MoNi$_{3}$ (Pm$\bar{3}$n) was studied in DFT-HSE06, where its volume per atom equals 11.6 A^3/atom. Measurements on MoNi3 (Pmmn) find a volume of 11.90 Å³/atom (diffraction).
Zn3In3AsP2Te3 (Cm) was studied in MACE-MPA-0+D3(BJ) (machine-learned potential), where its volume per atom equals 27.5 A^3/atom.
AlB$_{4}$N$_{3}$P$_{2}$ (R3m) (biaxially strained by -3% in the (0001) plane) was studied in GFN1-xTB (tight binding), where its volume per atom equals 9.1 A^3/atom.
zinc blende ZnSe (P = 0.5 GPa) was studied in DFT-PBEsol, where its volume per atom equals 22.2 A^3/atom. Experiment gives ZnSe (F-43m) at ambient pressure a volume of 22.76 Å³/atom (diffraction).
Within r2SCAN+D3(BJ), MgCu$_{3}$ (I4/mmm) is found to have a volume per atom of 12.6 A^3/atom.
GaAl3N4 (C2/m) was studied in MS2, where its volume per atom equals 8.5 A^3/atom.
IrPdGe (P$\bar{6}$2m) was studied in rev-vdW-DF2, where its volume per atom equals 15.4 A^3/atom.
Within DFT (LDA), ZrNbSiC (P6$_{3}$mc) is found to have a volume per atom of 14.3 A^3/atom.
Within MACE-MPA-0 (machine-learned potential), AgGaSe$_{2}$ (Pmn2$_{1}$) is found to have a volume per atom of 26.4 A^3/atom. Experimentally, AgGaSe2 (I-42d) has a volume of 24.26 Å³/atom (diffraction).
Within PET-OMat-S (machine-learned potential), Al$_{2}$BP$_{3}$ (P3m1) (P = 3 GPa) is found to have a volume per atom of 17.3 A^3/atom.
Within DFT-r2SCAN, Th$_{2}$N$_{2}$BrCl (P4mm) is found to have a volume per atom of 20.6 A^3/atom.
Within SevenNet-0+D3(BJ) (machine-learned potential), GaBNAs (P$\bar{6}$m2) (remark: doubtful: it relaxed to a cell whose proportions differ from the given one's by over 8%) is found to have a volume per atom of 15.2 A^3/atom.
Within DFT-PBEsol, Ca$_{3}$In$_{2}$Al (Cmmm) is found to have a volume per atom of 26.5 A^3/atom.
Zr2Ag3 (I4/mmm) was studied in r2SCAN+D3(BJ)-ATM, where its volume per atom equals 19.2 A^3/atom.
Within PET-OMat-S (machine-learned potential), SrCdCu$_{2}$As$_{2}$ (P$\bar{3}$m1) is found to have a volume per atom of 20.1 A^3/atom.
Pb4STe3 (C2/m) (-1.5% uniaxial strain along [010]) was studied in GFN1-xTB (tight binding), where its volume per atom equals 27.9 A^3/atom.